PBE run on HfSTe, sheet finished: lattice parameter a = 3.799 Å, avg. NN distance r_NN = 2.665 Å, thickness between the outermost atoms = 3.196 Å, min. Hf–1NN distance = 2.545 Å, d_max from Hf to its first coordination shell = 2.545 Å
PBEsol run on hexagonal lanthana (P-3m1), -1.5% biaxial strain in the (0001) plane finished: lattice parameter a = 3.846 Å, unit-cell edge length c = 6.152 Å, density = 6.864 g/cm³, avg. NN distance r_NN = 2.396 Å, min. O–1NN distance = 2.323 Å, d_max from O to its first coordination shell = 2.687 Å; vs experiment: La2O3 (P-3m1 lanthanum oxide): a = 3.937, c = 6.132 Å (powder XRD); unstrained La2O3 (P-3m1): density = 6500 kg/m³, or 6.5 g/cm³
r2SCAN run on naquite (iron monosilicide) finished: lattice parameter a = 4.405 Å, density = 6.524 g/cm³, avg. NN distance r_NN = 2.257 Å, min. Fe–1NN distance = 2.257 Å, d_max from Fe to its first coordination shell = 2.701 Å; vs experiment: a = 4.486 Å (B20 cubic chiral, single crystal, 300 K, single-crystal X-ray diffraction), density = 6.16 g/cm³ (X-ray)
PBE run on EuZn2Sb2 (P-3m1), at 6 GPa finished: lattice parameter a = 4.427 Å, unit-cell edge length c = 7.087 Å, density = 7.266 g/cm³, avg. NN distance r_NN = 2.747 Å, average Zn-site bond length (4 nearest neighbors) = 2.667 Å; vs experiment: EuZn2Sb2 (trigonal CaAl2Si2 type, P-3m1) at ambient pressure: a = 4.485, c = 7.593 Å (173 K, single crystal x-ray diffraction)
r2SCAN run on AgCuAl (C2/m), +3% biaxial strain in the (001) plane finished: lattice parameter a = 9.349 Å, b-axis lattice constant = 2.945 Å, unit-cell edge length c = 6.745 Å, density = 7.552 g/cm³, avg. NN distance r_NN = 2.595 Å, min. Al–1NN distance = 2.559 Å
PBEsol run on half-Heusler titanium cobalt antimonide (F-43m), -1% biaxial strain in the (111) plane finished: lattice parameter a = 5.796 Å, density = 7.799 g/cm³, avg. NN distance r_NN = 2.499 Å, min. Ti–1NN distance = 2.496 Å, d_max from Ti to its first coordination shell = 2.550 Å, strain along the (111) plane normal = 0.876 %; vs experiment: unstrained TiCoSb (half-Heusler, MgAgAs type, F-43m): a = 5.882 Å (ceramic, 300 K, X-ray powder diffraction with Ge standard)
rev-vdW-DF2 run on SnGeSeTe (Pm), -0.8% uniaxial strain along [010] finished: lattice parameter a = 4.637 Å, b-axis lattice constant = 4.136 Å, unit-cell edge length c = 11.61 Å, density = 5.935 g/cm³, avg. NN distance r_NN = 2.729 Å, min. Te–1NN distance = 2.757 Å
PBEsol run on SrCaRu2O6 (Amm2), -2% uniaxial strain along [010] finished: lattice parameter a = 7.327 Å, b-axis lattice constant = 3.117 Å, unit-cell edge length c = 9.886 Å, density = 6.264 g/cm³, avg. NN distance r_NN = 2.062 Å, min. O–1NN distance = 1.936 Å
PBEsol run on Ta5C2N3 (R-3m), at 8 GPa finished: lattice parameter a = 3.089 Å, unit-cell edge length c = 37.97 Å, density = 15.41 g/cm³, avg. NN distance r_NN = 2.169 Å, average Ta-site bond length (6 nearest neighbors) = 2.188 Å
PBE+U run on CaMn3Ge4O12 (Im-3) finished: lattice parameter a = 7.455 Å
PBEsol run on TiVO4 (Pmn21) finished: lattice parameter a = 2.874 Å, b-axis lattice constant = 9.170 Å, unit-cell edge length c = 4.568 Å, density = 4.491 g/cm³, avg. NN distance r_NN = 1.900 Å, min. Ti–1NN distance = 1.916 Å
LDA run on rhombohedral LAO, +2% biaxial strain in the (11-20) plane finished: lattice parameter a = 5.372 Å, unit-cell edge length c = 13.21 Å, density = 6.567 g/cm³, avg. NN distance r_NN = 2.018 Å, min. Al–1NN distance = 1.889 Å, d_max from Al to its first coordination shell = 1.912 Å; vs experiment: unstrained LaAlO3 (perovskite, R-3c): a = 3.793 Å (pseudocubic lattice parameter), density = 6.532 g/cm³ (from unit-cell volume)
PBEsol run on MoFeAl (I4mm) finished: lattice parameter a = 2.839 Å, unit-cell edge length c = 9.620 Å, density = 7.660 g/cm³, avg. NN distance r_NN = 2.490 Å
PBE run on RbKNiSb2 (Cmcm) finished: lattice parameter a = 7.490 Å, b-axis lattice constant = 14.03 Å, unit-cell edge length c = 6.319 Å
PBE run on Hf2TiN3 (Immm), -0.8% biaxial strain in the (001) plane finished: lattice parameter a = 3.133 Å, b-axis lattice constant = 4.418 Å, unit-cell edge length c = 9.509 Å, density = 11.28 g/cm³, avg. NN distance r_NN = 2.208 Å, min. Hf–1NN distance = 2.208 Å
PBE run on Ba2BiTaO6 (R-3) finished: lattice parameter a = 6.148 Å, unit-cell edge length c = 14.85 Å, density = 7.796 g/cm³, avg. NN distance r_NN = 2.196 Å, min. O–1NN distance = 2.015 Å, d_max from O to its first coordination shell = 2.015 Å